Calculated properties

Compound	Space group	System	Method	Bulk modulus [GPa]	observed
hafnium diselenide	Pa-3, #205	-	PBE+D3(BJ)	93	-
LiBiO3	R-3c	on the lattice of LiNbO3	SevenNet-0 (machine-learned potential)	163	-
Li3Pb	Fm-3m	on the lattice of Li3Ge	GGA-PBEsol	60	-
rutile VO2	P42/mnm	-	r²SCAN	245	VO2 (monoclinic M1, P21/c): bulk modulus = 194 GPa (single crystal, 300 K, single-crystal XRD equation of state)
ordered Sn0.2Si0.3Ge0.5	I-4m2, #119	-	MACE-MPA-0 (machine-learned potential)	61	-
L12 Ni3Fe	-	-	r²SCAN	210	-
HgBe2STe2	P3m1	-	PET-OMat-S (machine-learned potential)	49	-
InSc2AlN4	P2/m	-	GGA-PBE	197	-
CuCoAl2	Fm-3m, #225	-	SevenNet-0 (machine-learned potential)	149	-
phosphorus triiodide	P6_3, #173	-	DFT-LDA	25	-
Sn4SeTe3	P4/mmm	-	PET-OMat-S (machine-learned potential)	39	-
Cd4SnSiO8	F-43m	-	GGA-PBE	131	-